Simulation summary

| crystal | symmetry | case | method | remark | result | measured |
|---|---|---|---|---|---|---|
| Zr3CoNiSi3 | Amm2 | Au substituting for Ni, 1 in 6 | PBEsol | - | D(E) averaged from about 0.4 eV below to about 0.4 eV above EF 0.685 states/eV per atom | - |
| Ga3In3SeTe5 | #8 | - | LDA | - | electron effective mass 0.17 m_e | - |
| AlPt2MgCa | #119 | (100)-oriented surface, 8.2 Å thick | r2SCAN+D3(BJ) | - | WF 3.70 eV | - |
| InGaAlAs3 | P3m1 | Se substituting for As (next to 1 Al and 3 Ga), 1 in 12 | PBEsol | - | ΔE_sub 0.12 eV | - |
| ZnPt6Sb | #225 | Vac_{Zn}^{0}, 32-atom supercell, elemental reference states | r2SCAN+rVV10 | doubtful | formation enthalpy 2.12 eV | - |
| AgAlTe2 | I-42d | Au substituting for Al, 1 in 10 | r2SCAN | - | calculated largest energy gap near the Fermi level 1.424 eV; calculated energy gap between occupied and unoccupied states 0.000 eV | undoped AgAlTe2 (I-42d): band gap 2.27 eV (300 K, room-temperature measurement quoted from Tell et al.) |
| HCoO2 | #166 | Vac_{H}^{0}, 64 atoms per supercell | r2SCAN | doubtful: the cell's symmetry or starting geometry may have kept it from a lower structure | mean outward displacement of first-shell atoms from the defect site 0.074 Å; maximum host-atom displacement 0.076 Å | - |
| PtMoTiTa | #139 | - | OFR2 | doubtful: it includes the strain energy of another functional's geometry | formation energy -0.52 eV per atom | - |
| CsBH4 | #216 | (001)-oriented surface, 14.4 Å thick | HLE17 | - | ionisation energy 8.08 eV | - |
| Mo6Ta5Zr | #71 | - | EAM (force field) | - | wavenumber of the lowest-lying optical phonon at the Brillouin zone centre (negative if imaginary) 84.21 1/cm | - |
| Cs3RbHg4 | P1 | - | PET-MAD-S 1.6 (machine-learned potential) | - | mean atomic volume 45.1 Å³/atom | - |
| MgLi2Br4 | #65 | I_{Br} (5-fold site), 12.5% I-doped | DD-r2SCANH | - | calculated largest energy gap near the Fermi level 6.772 eV; calculated energy gap between occupied and unoccupied states 6.772 eV | - |